Debye temperature, by material and method

### chalcopyrite ZnSnP2 (I-42d)
| source | value | notes |
|---|---|---|
| measured | 352 K | chalcopyrite |
| CHGNet 0.3.0 (machine-learned potential) | 192.7 K | calculated |
| revPBE+D3(BJ) | 349.6 K | calculated |
| r2SCAN | 363 K | calculated |
| PBE | 344.9 K | calculated |
| PBEsol | 350.6 K | calculated |
| r²SCAN, from the elastic constants | 359 K | calculated |
| PET-OMAD-S (machine-learned potential) | 330.1 K | calculated |

### Ca3Ga2Ge3O12 garnet
| source | value | notes |
|---|---|---|
| measured | 565 K | garnet, single crystal, from elastic constants, from measured elastic constants, Brillouin scattering |
| r2SCAN | 602 K | calculated |

### YbZn2Sb2 (P-3m1)
| source | value | notes |
|---|---|---|
| measured | 204 K | trigonal CaAl2Si2 type, calorimetric, specific heat |
| r²SCAN+rVV10 | 189 K | calculated |

### auricupride (Cu3Au)
| source | value | notes |
|---|---|---|
| measured | 285 K | calorimetric, ordered |
| measured | 284 K | - |
| vdW-DF3-opt2 | 278 K | calculated |
| PBEsol | 302.8 K | calculated |
| HSE06 | 266 K | calculated |
| PBE | 273 K | calculated |
| r2SCAN | 291 K | calculated |
| MS2 | 304 K | calculated |
| LDA | 305.3 K | calculated |
| PET-OMat-S (machine-learned potential) | 262.7 K | calculated |

### dolomite (CaMg(CO3)2)
| source | value | notes |
|---|---|---|
| measured | 602.5 K | single crystal, 298 K, from elastic constants, Hill average from single-crystal elastic constants, ultrasonic pulse |
| PBEsol | 603.2 K | calculated |
| PET-OMAD-S (machine-learned potential) | 594.1 K | calculated |
| r2SCAN | 615 K | calculated |

### LaNiSn2 (Cmcm)
| source | value | notes |
|---|---|---|
| measured | 258 K | calorimetric, low-temperature heat capacity |
| r2SCAN | 261 K | calculated |

### NaNO2 (Imm2)
| source | value | notes |
|---|---|---|
| measured | 302 K | single crystal, calorimetric, specific heat below about 4 K |
| r2SCAN | 344 K | calculated |
| PBEsol | 327.6 K | calculated |

### MgFeSiO4 (Pnma)
| source | value | notes |
|---|---|---|
| measured | 800 K | olivine (α), 350 to 700 K, calorimetric, mean over 350-700 K, from heat capacity |
| r²SCAN+U | 595 K | calculated |

### KCo2As2 (I4/mmm)
| source | value | notes |
|---|---|---|
| measured | 266 K | ThCr2Si2-type body-centred tetragonal, calorimetric, heat capacity |
| measured | 220 K | single crystal, calorimetric, T³ term of heat capacity |
| r2SCAN | 318 K | calculated |

### half-Heusler UPtSn
| source | value | notes |
|---|---|---|
| measured | 185 K | MgAgAs type |
| MACE-MPA-0 (machine-learned potential) | 202.6 K | calculated |
| PBEsol | 205.9 K | calculated |
| LDA | 207.7 K | calculated |

### YCo3B2 (P6/mmm)
| source | value | notes |
|---|---|---|
| measured | 573 K | calorimetric, specific heat |
| PBEsol | 630.7 K | calculated |
| revPBE | 607 K | calculated |
| MS2 | 653 K | calculated |
| PBE | 615 K | calculated |
| LDA | 645 K | calculated |
| LAK | 623 K | calculated |
| r2SCAN | 646 K | calculated |
| r²SCAN+D4 | 653 K | calculated |

### gamma-CuCl
| source | value | notes |
|---|---|---|
| measured | 179.3 K | calorimetric, heat capacity at 2-16 K extrapolated to 0 K |
| measured | 180.4 K | from elastic constants |
| measured | 240 K | sphalerite, 300 K |
| PBEsol | 194.3 K | calculated |
| LDA | 180.7 K | calculated |
| GFN1-xTB (tight binding) | 219.3 K | calculated |
| r2SCAN | 186 K | calculated |
| PET-OMat-S (machine-learned potential) | 192.2 K | calculated |
| PW91 | 198.6 K | calculated |
| PBE | 197.3 K | calculated |
| SevenNet-0 (machine-learned potential) | 212.4 K | calculated |

### Dy2S3 (Pnma)
| source | value | notes |
|---|---|---|
| measured | 370 K | α |
| r2SCAN | 302 K | calculated |

### PdGa5 (I4/mcm)
| source | value | notes |
|---|---|---|
| measured | 304 K | single crystal, calorimetric, T³ term of normal-state heat capacity |
| r2SCAN | 315 K | calculated |

### Ni2TiSn (Fm-3m)
| source | value | notes |
|---|---|---|
| measured | 290 K | Heusler |
| r2SCAN | 326 K | calculated |

### La3ZrSb5 (P63/mcm)
| source | value | notes |
|---|---|---|
| measured | 233 K | calorimetric, relaxation calorimetry |
| r²SCAN+rVV10 | 246 K | calculated |